DFT results

Formula & Space group & System & Method & Remark & Volume [Å^3/atom] & measured \\
\hline
monoclinic niobium(V) oxide (Nb$_2$O$_5$) & C2/m, No. 12 & - & PBEsol & doubtful: a label or description may not fit the structure that was computed & 17.5 & volume 14.64 Å³/atom (diffraction) \\
orthorhombic SrCaAuCu & Amm2, No. 38 & - & LDA & - & 24.7 & - \\
cubic Be$_5$Pt & F-43m, No. 216 & -1.2% biaxial strain in the (001) plane & MS0 & - & 8.5 & - \\
orthorhombic K$_2$AuBr$_2$Cl$_2$ & Cmmm, No. 65 & -0.5% biaxial strain in the (001) plane & PBEsol & - & 30.6 & - \\
cubic NbCoNiAl & F-43m, No. 216 & +1% uniaxial strain along [111] & SevenNet-l3i5 (machine-learned potential) & - & 13.3 & - \\
cubic CrMnCoSi & F-43m, No. 216 & - & PBEsol & doubtful & 10.9 & - \\
rhombohedral Cd$_8$S$_6$SeTe & R3m, No. 160 & -1% uniaxial strain along [0001] & Stillinger-Weber (force field) & - & 26.1 & - \\
Ba2SrCu3O6 & C2/m & - & MACE-MPA-0 (machine-learned potential) & - & 15.0 & - \\
monoclinic CuCd$_2$InSe$_4$ & Cm, No. 8 & -1% biaxial strain in the (010) plane & r²SCAN+rVV10 & - & 26.0 & - \\
tetragonal YRuPdSi$_2$ & I-4m2, No. 119 & - & r2SCAN & - & 16.5 & - \\
hexagonal GaBNAs & P-6m2, No. 187 & at 0.5 GPa & SevenNet-0+D3(BJ) (machine-learned potential) & doubtful: it relaxed to a cell whose proportions differ from the given one's by over 8% & 15.0 & - \\
ZnCd4S2Te3 & R3m & - & LDA & - & 28.4 & - \\
monoclinic YVCu$_2$Te$_4$ & P2/m, No. 10 & - & optPBE-vdW & - & 27.3 & - \\
rhombohedral YInSe$_2$ & R-3m, No. 166 & - & SOGGA & - & 26.7 & - \\
NbRu2Al & Fm-3m & +0.8% uniaxial strain along [001] & rMS-RPBEl & - & 14.6 & unstrained NbRu2Al (Fm-3m): volume 14.43 Å³/atom (diffraction) \\
orthorhombic ordered YIn$_{0.5}$Ga$_{0.5}$ & Amm2, No. 38 & - & MS1 & - & 26.1 & - \\
D019 WIr$_3$ & P6$_3$/mmc, No. 194 & - & PBEsol & - & 14.3 & volume 14.35 Å³/atom (diffraction) \\
tetragonal ordered Mg$_{0.5}$Zn$_{0.5}$Pt & P4/mmm, No. 123 & - & MS2 & - & 14.5 & - \\
rhombohedral KTlPb$_2$Cl$_6$ & R3, No. 146 & - & PBEsol & - & 32.6 & - \\
trigonal Hf$_3$TiC$_2$Ge$_2$ & P3m1, No. 156 & - & r²SCAN+SOC & - & 15.2 & - \\
tetragonal Zr$_2$PdAl$_2$ & P4/mbm, No. 127 & - & PET-OMat-S (machine-learned potential) & - & 18.6 & - \\
tetragonal Ca$_3$MgCu$_2$ & P4/mmm, No. 123 & -0.5% biaxial strain in the (100) plane & LDA & - & 22.8 & - \\
TiGaB & P-6m2 & +1% biaxial strain in the (0001) plane & MACE-MPA-0 (machine-learned potential) & - & 12.4 & - \\
L12 PtPd$_3$ & Pm-3m, No. 221 & - & PBEsol & - & 14.6 & - \\